{"compound": "SnSSe", "space_group": "Imma", "system": "(110) surface, 10.6 Å film", "method": "PET-MAD-S 1.6 (machine-learned potential)", "surface energy σ [J m-2]": 0.36}
{"compound": "O5 Ru1 W1", "space_group": "Pmma", "method": "r²SCAN", "DOS within ~0.4 eV of EF [states/eV per atom]": 0.184}
{"compound": "InGa2AlSb4", "space_group": "Pmm2", "system": "neutral Sb vacancy (next to 2 Ga and 2 In), under -1.6% of biaxial strain in the (001) plane ({001} on the underlying tetragonal axes), 32-atom cell, from the pure elements", "method": "PBE+rVV10L", "remark": "doubtful: it includes the strain energy of another functional's geometry", "energy of formation [eV]": 1.82}
{"compound": "ordered Cd0.5Zn0.5Te", "space_group": "Cm", "method": "GGA-PBEsol", "V/N [Å^3/atom]": 30.9}
{"compound": "Ti2AlN MAX phase", "system": "W at the Ti position, site fraction 1/16", "method": "GGA-PBE", "remark": "doubtful: it includes the strain energy of another functional's geometry", "substitution energy [eV]": 1.84}
{"compound": "Fe6 Ge4 Li1", "space_group": "R-3m", "system": "(0001) surface plane, t_film = 12.7 Å", "method": "GGA-PBE", "remark": "not the ground state", "magnetization M [Bohr magnetons per atom]": 0.92}
{"compound": "In3AlGa4As8", "space_group": "Pm", "method": "GGA-PBEsol", "remark": "doubtful: it includes the strain energy of another functional's geometry", "ΔHf [eV atom⁻¹]": -0.26}
{"compound": "C5 Hf2 Ta3", "space_group": "R-3m", "method": "BLYP", "DOS within ~0.4 eV of EF [states/eV per atom]": 0.273}
{"compound": "Pt1 Sn4", "space_group": "Ccce", "system": "(110) surface plane, t_film = 8.5 Å", "method": "GGA-PBE", "mean nearest-neighbour (NN) spacing [Å]": 2.729, "film thickness measured between the outermost atomic centers [Å]": 7.495, "minimum distance between any two atoms [Å]": 2.700}
{"compound": "Cu1 Rb5 Se3", "space_group": "P31m", "system": "Sb at the Se position, site fraction 1/9", "method": "PBE+D3(BJ)", "remark": "doubtful", "calculated largest eigenvalue gap in the neighborhood of the Fermi level [eV]": 0.223}
{"compound": "AlCu", "space_group": "P-6m2", "method": "GGA-PBE", "lattice constant a [Å]": 2.798, "length of lattice vector c [Å]": 4.062}
{"compound": "ordered Sc0.5Al0.5N", "space_group": "P3m1", "system": "(11-20) surface plane, t_film = 5.0 Å", "method": "GGA-PBEsol", "E_vac − E_CBM [eV]": 2.59}
{"compound": "marcasite CrSb2", "experiment": "ordered moment 1.94 μB (marcasite/loellingite type, for Cr, 4 K, neutron diffraction)", "method": "HSE", "remark": "not the ground state", "maximum site-projected spin moment [μB]": 3.371}
{"compound": "high-temperature clinoenstatite (MgSiO3)", "space_group": "C2/c", "experiment": "MgSiO3 (Pbca): volume 10.42 Å³/atom (diffraction)", "method": "rigid-ion Morse (force field)", "V/N [Å^3/atom]": 11.0}
{"compound": "cubic Na3Bi", "system": "(110) surface plane, t_film = 10.7 Å", "method": "MS2", "remark": "doubtful: it includes the strain energy of another functional's geometry", "surface energy σ [J m-2]": 0.38}
{"compound": "ordered AsSbSe0.5Te2.5", "space_group": "Cm", "method": "GGA-PBE", "lattice constant a [Å]": 7.205, "length of lattice vector b [Å]": 4.160, "length of lattice vector c [Å]": 20.72}
{"compound": "B1 N1", "system": "neutral vacancy on the N sublattice in a sheet, in-plane strain εxx = εyy = +1.6%, 32 atoms per cell", "method": "GGA-PBEsol", "thickness t measured between outermost atomic centres [Å]": 0.000, "average outward displacement of the defect's nearest neighbors [Å]": -0.059, "largest displacement magnitude among host-lattice atoms [Å]": 0.059}
{"compound": "C3 Hf5 N2", "space_group": "C2/m", "method": "r²SCAN", "lattice constant a [Å]": 5.636, "length of lattice vector b [Å]": 3.253, "length of lattice vector c [Å]": 13.41}
{"compound": "ordered BaGe0.5Si0.5", "system": "thin (010)-oriented layer, roughly 8 angstroms thick, using the ordered phase's crystallographic axes, outermost silicon atoms replaced by antimony", "method": "GGA-PBEsol", "work function φ [eV]": 3.21}
{"compound": "Al3 O6 Sc1", "space_group": "P-3m1", "system": "(10-10) surface plane, t_film = 8.2 Å", "method": "GGA-PBEsol", "E_vac − E_CBM [eV]": 3.26}
{"compound": "Ni2 O4 Ti1", "space_group": "Fd-3m", "method": "GGA-PBE", "calculated largest eigenvalue gap in the neighborhood of the Fermi level [eV]": 0.990, "calculated gap between the highest occupied and lowest unoccupied levels [eV]": 0.990}
{"compound": "vaesite (NiS2)", "system": "(110) surface plane, t_film = 7.8 Å", "method": "PET-OMat-S (machine-learned potential)", "surface energy σ [J m-2]": 0.52}
{"compound": "fluorite-type AuIn2", "system": "(111) surface plane, t_film = 11.3 Å", "method": "GGA-PBE", "remark": "doubtful: it includes the strain energy of another functional's geometry", "surface energy σ [J m-2]": 0.46}
{"compound": "ordered AlP0.25As0.5Sb0.25", "space_group": "R3m", "system": "(11-20) surface plane, t_film = 10.2 Å", "method": "HSEsol", "calculated Eg (direct) [eV]": 1.404}
{"compound": "As6 Ga3 In4 P1", "space_group": "R3m", "system": "Pb at the In position (site 1 of 4), with 8.33% lead", "method": "GGA-PBE", "lattice constant a [Å]": 4.236, "length of lattice vector c [Å]": 72.84, "average distance from the dopant site to its 4 nearest neighbors [Å]": 2.768, "atomic volume change ΔΩ/Ω0 [%]": 1.123}
{"compound": "O4 Pb3 Sn1", "space_group": "I4mm", "system": "isolated sheet, 1-layer-thick film", "method": "HSE06@PBE", "remark": "doubtful", "E_vac − E_VBM [eV]": 5.65}
{"compound": "ScZnAlO4", "space_group": "R3m", "system": "(11-20) surface, 4.8 Å film", "method": "GGA-PBEsol", "E_vac − E_VBM [eV]": 5.78}
{"compound": "TiO2(B)", "space_group": "C2/m", "system": "(100) surface, 17.3 Å film", "experiment": "TiO2 (phase not stated): electron affinity 3.9 eV", "method": "LDA", "E_vac − E_CBM [eV]": 4.99}
{"compound": "Sc2O3", "space_group": "R-3", "system": "(11-20) surface, 8.1 Å film", "method": "rigid-ion Morse (force field)", "surface energy σ [J m-2]": 1.60}
{"compound": "1T-SnSe2", "space_group": "P-3m1", "experiment": "band gap 1.0 eV", "method": "HSEsol", "calculated band-gap energy [eV]": 0.91}
{"compound": "Al3 Bi1 Ga1 Sb3", "space_group": "Pmm2", "method": "GGA-PBEsol", "longitudinal wave velocity of the polycrystalline aggregate [km s⁻¹]": 4.169, "transverse wave speed cT in a polycrystalline solid [km s⁻¹]": 2.346, "elastic Debye temperature θD [K]": 250.8}
{"compound": "simple cubic Ge", "space_group": "Pm-3m", "system": "(111) surface plane, t_film = 6.2 Å", "experiment": "Ge (Fd-3m): surface energy 1.06 J/m² ((111) face)", "method": "r²SCAN", "remark": "doubtful: this method may have relaxed the cell to another structure than the given one", "surface energy σ [J m-2]": 0.77}